Simulation summary

monoclinic GaAlO3 (space group C2/m) | derived from r2SCAN and from AFQMC on cohesion (with the RPA's size correction) | AFQMC cohesive energy density: 0.579 eV/Å³
Ca2TiF6 (space group P-3m1) | DFT-r2SCAN | theoretical band gap E_g: 1.85 eV
Li2Ge2Se5 (space group C2) | DFT-r2SCAN | mean atomic volume: 25.6 A^3/atom
scandium oxysulfide (Sc2O2S) (space group P63/mmc) | DFT-r2SCAN | theoretical band gap E_g: 2.37 eV
La2ZnSi3 (space group P-6m2) | DFT-r2SCAN | bulk modulus B: 82 GPa
calcium magnesium nitride (CaMg2N2) (space group P-3m1) | DFT-HSE06 | theoretical minimum direct band gap: 3.28 eV | density ρ: 2.97 g/cc | energy relative to the most stable decomposition products: -46 meV/atom [observed: band gap 3.2 eV (trigonal P-3m1, powder, 300 K, diffuse reflectance)]
Sc4Ru7SiAs5 (space group P4/nmm) | DFT-r2SCAN | ΔE_f: -0.86 eV atom⁻¹
Hf4Os5Sn (space group R-3m), spin-unpolarized | DFT-r2SCAN | shear elastic modulus: 124 GPa | modulus of elasticity: 317 GPa
CuHg2InSe4 (space group I-42m) | DFT-r2SCAN | mean atomic volume: 27.0 A^3/atom
iron(III) chloride (FeCl3) (space group Pnnm) | r2SCAN+rVV10 | magnetic moment: 0.00 Bohr magnetons per atom
I-copper tungsten selenide | HSE06+D3 | mean atomic volume: 22.3 A^3/atom
Mn2TiRuO6 (space group R3) | r2SCAN+U | largest atomic magnetic moment: 4.13 Bohr magnetons | saturation magnetization: 0.87 T | magnitude of the spin polarisation of the Fermi-level density of states: 100 % | E(lowest non-FM order) − E(FM): 15 meV per magnetic atom
Gd3RhIr2Sn3 (space group P-62m) | DFT-r2SCAN | mean atomic volume: 21.3 A^3/atom
SrLaMgRuO6 (space group P21/m) | DFT-r2SCAN | ΔE_f: -2.69 eV atom⁻¹
Ni3Si5B (space group P3m1) | DFT-PBE | magnetic moment: 0.00 Bohr magnetons per atom
Cs2OsCl6 (space group Fm-3m) | r2SCAN+rVV10 | mean atomic volume: 28.8 A^3/atom
CmRhAl (space group Pnma) | DFT-r2SCAN | largest atomic magnetic moment: 6.79 Bohr magnetons | saturation magnetization: 0.00 T | magnitude of the spin polarisation of the Fermi-level density of states: 0.0 % | E(lowest non-FM order) − E(FM): -13 meV per magnetic atom
Sc2NiH9 (space group Immm) | DFT-r2SCAN | largest atomic magnetic moment: 0.65 Bohr magnetons | saturation magnetization: 0.00 T | magnitude of the spin polarisation of the Fermi-level density of states: 0.0 % | E(lowest non-FM order) − E(FM): -27 meV per magnetic atom
Li2BeGeO4 (space group Pc) | r2SCANh | mean atomic volume: 9.2 A^3/atom
cubic lithium iodide | DFT-HSE06 | theoretical band gap E_g: 5.30 eV [observed: band gap 6.0 eV]
PrSeS (space group P21/c) | DFT-HSE06 (remark: 4f levels left out) | theoretical band gap E_g: 1.37 eV
PbCdSe2 (space group Pnma) | r2SCAN+rVV10 | ΔE_f: -0.64 eV atom⁻¹
ThCo3B2 (space group P6/mmm) | DFT-r2SCAN | mean atomic volume: 11.3 A^3/atom
BaRh4P12 (space group Im-3) | DFT-PBE | density ρ: 5.61 g/cc | energy relative to the most stable decomposition products: 32 meV/atom | cohesive energy per atom: 4.57 eV atom⁻¹ | DOS at the Fermi level: 0.44 per eV per atom